Simulation summary

WMo4Ge3 [I4/mcm, no. 140] by PET-MAD-S 1.6 (machine-learned potential) => volume 15 Å³/atom
MgCdCu3Al [P6_3mc, no. 186] by HSE06 => volume 15 Å³/atom
Zr4RhMn [I422] by r2SCAN => volume 20 Å³/atom
KRb5Cu2Br4 [C2/m, no. 12] by r2SCAN+SOC => volume 41 Å³/atom
SO2 (sulphur dioxide) [Aea2, no. 41], -1% uniaxial strain along [010] by HSE06+D3 => volume 19 Å³/atom [experiment: unstrained SO2 (Aea2): volume 18.45 Å³/atom (143 K, diffraction)]
HfGeSi2O8 [Pm, no. 6] by r2SCAN => volume 9 Å³/atom
C19H14F6N2 [P-1], at 1.5 GPa by LDA => volume 9 Å³/atom [experiment: C19H14F6N2 (P-1) at ambient pressure: volume 10.38 Å³/atom (90 K, diffraction)]
Y4Co3Zn [Pmm2, no. 25], -0.5% biaxial strain in the (010) plane by r2SCAN (remark: doubtful: it relaxed to a cell whose proportions differ from the given one's by over 8%) => volume 22 Å³/atom
BaSi2 (barium disilicide) [P6/mmm, no. 191] by OFR2 => volume 25 Å³/atom [experiment: volume 26.87 Å³/atom (diffraction)]
Sc3GaN4 [P-6m2, no. 187] by MACE-MPA-0 (machine-learned potential) => volume 13 Å³/atom
Cu2ZnGeS2Te2 [C2, no. 5] by r2SCAN => volume 23 Å³/atom
La18Ir3CoNi2 [P-1] by MACE-MPA-0 (machine-learned potential) => volume 34 Å³/atom